Simulation summary

crystal	space group	system	measured	theory	cell volume per atom [Å³ per atom]
ordered In₀.₂Ga₀.₈P	R3m	at p = 1 GPa	-	DFT-PBE	22
rock-salt TaC	Fm-3m	at 5 GPa	TaC (Fm-3m) at ambient pressure: volume = 11.04 Å³/atom (diffraction)	DFT-PBEsol	11